{"formula": "AlAsCo₂Ta₂", "sg": "I-42d, no. 122", "xc": "GGA-PBEsol", "volume [Å³ per atom]": 15}
{"formula": "Li2InBiCl6", "sg": "R-3", "xc": "GGA-PBEsol", "volume [Å³ per atom]": 28}
{"formula": "O₆PdSr₂Zr", "sg": "Fm-3m, no. 225", "xc": "HSE", "volume [Å³ per atom]": 13}
{"formula": "Mg₃Pd₂RuSn₃", "sg": "P-62m, no. 189", "xc": "GGA-PBEsol", "volume [Å³ per atom]": 18}
{"formula": "Al₇As₂Sb₅", "sg": "R3m, no. 160", "case": "-1% biaxial strain in the (0001) plane", "xc": "r²SCAN", "volume [Å³ per atom]": 27}
{"formula": "As₄Ge₂HgMg", "sg": "I-4, no. 82", "xc": "MACE-MPA-0 (machine-learned potential)", "volume [Å³ per atom]": 26}
{"formula": "La2IrIn8", "sg": "P4/mmm", "xc": "r²SCAN", "volume [Å³ per atom]": 25, "lab value": "volume = 24.79 Å³/atom (293 K, diffraction)"}
{"formula": "FeIr₂PdTi₂Tl₂", "sg": "P-4m2, no. 115", "xc": "GGA-PBEsol", "volume [Å³ per atom]": 15}
{"formula": "In₄SnTe₇", "sg": "P-3m1, no. 164", "xc": "r²SCAN+rVV10", "remark": "doubtful: two programs disagree under rev-vdW-DF2", "volume [Å³ per atom]": 32}
{"formula": "Ag₂Cu₄In₂Pd", "sg": "C2/m, no. 12", "xc": "HSE", "remark": "doubtful: it relaxed to a cell whose proportions differ from the given one's by over 8%", "volume [Å³ per atom]": 16}
{"formula": "FeGeNi₆", "sg": "P4/mmm, no. 123", "case": "-0.8% uniaxial strain along [001]", "xc": "GGA-PBEsol", "volume [Å³ per atom]": 11}
{"formula": "CdHgSSe", "sg": "P3m1, no. 156", "xc": "r²SCAN", "volume [Å³ per atom]": 28}
{"formula": "fergusonite LuNbO₄", "sg": "C2/c, no. 15", "xc": "r²SCAN+SOC", "volume [Å³ per atom]": 12}
{"formula": "As₂Ba₂Hg", "sg": "Cmc2₁, no. 36", "case": "-0.8% biaxial strain in the (001) plane", "xc": "HSE", "volume [Å³ per atom]": 32}
{"formula": "C₅CrMo₂Si₂", "sg": "P3m1, no. 156", "xc": "DFT-LDA", "volume [Å³ per atom]": 11}
{"formula": "GaMn₄Pb₃", "sg": "R3, no. 146", "xc": "SevenNet-l3i5 (machine-learned potential)", "volume [Å³ per atom]": 20}
{"formula": "Cd₃Mg₂O₆Zn", "sg": "P2/m, no. 10", "case": "-1.5% uniaxial strain along [010]", "xc": "r²SCAN", "volume [Å³ per atom]": 12}
{"formula": "Mo", "case": "+2.4% uniaxial strain along [001]", "xc": "r²SCAN+rVV10", "volume [Å³ per atom]": 16, "lab value": "unstrained Mo (Im-3m): volume = 15.59 Å³/atom (diffraction)"}
{"formula": "BrCN", "sg": "Imm2, no. 44", "xc": "r²SCAN+D4", "volume [Å³ per atom]": 24}
{"formula": "rock-salt SeY", "sg": "Fm-3m, no. 225", "xc": "SOGGA11", "volume [Å³ per atom]": 24, "lab value": "volume = 23.19 Å³/atom (diffraction)"}
{"formula": "15R-CSi", "case": "-0.8% uniaxial strain along [1-100]", "xc": "r²SCAN", "volume [Å³ per atom]": 10, "lab value": "unstrained CSi (P3m1): volume = 10.35 Å³/atom (diffraction)"}
{"formula": "Ag₃AuIn₈", "sg": "Ibam, no. 72", "xc": "GGA-PBEsol", "volume [Å³ per atom]": 22}
{"formula": "CuRu₂Ti₃", "sg": "P4/mmm, no. 123", "case": "+1.6% uniaxial strain along [001]", "xc": "GGA-PBEsol", "volume [Å³ per atom]": 14}
{"formula": "spinel Ga₂O₄Zn", "case": "+0.8% uniaxial strain along [001]", "xc": "GGA-PBEsol", "volume [Å³ per atom]": 10}
{"formula": "CFe₂Ga", "sg": "P-6m2, no. 187", "case": "-1% biaxial strain in the (10-10) plane", "xc": "GGA-PBEsol", "volume [Å³ per atom]": 10}
{"formula": "Cl₆Na₂Os", "sg": "R-3, no. 148", "case": "-1% biaxial strain in the (0001) plane", "xc": "rVV10", "volume [Å³ per atom]": 23}
{"formula": "F₅In₂Pd", "sg": "P4/mmm, no. 123", "case": "-1% biaxial strain in the (001) plane", "xc": "PET-OMat-S (machine-learned potential)", "volume [Å³ per atom]": 20}
{"formula": "Al₃Hf₃NiPt₂", "sg": "P-62m, no. 189", "case": "+2.4% uniaxial strain along [0001]", "xc": "DFT-LDA", "volume [Å³ per atom]": 16}
{"formula": "Al₃Ga₃S₆Se₂Te", "sg": "Cm, no. 8", "case": "+1% biaxial strain in the (001) plane", "xc": "GGA-PBEsol", "volume [Å³ per atom]": 23}
{"formula": "Ag₂MgSe₃SiTe", "sg": "P1, no. 1", "xc": "r²SCAN", "volume [Å³ per atom]": 26}
{"formula": "NiCu3", "sg": "Pmm2", "xc": "PET-OMat-S (machine-learned potential)", "volume [Å³ per atom]": 11}
{"formula": "AlCu₂Ti", "sg": "Fm-3m, no. 225", "case": "+2.4% biaxial strain in the (111) plane", "xc": "GGA-PBEsol", "volume [Å³ per atom]": 14, "lab value": "unstrained AlCu2Ti (Fm-3m): volume = 13.66 Å³/atom (diffraction)"}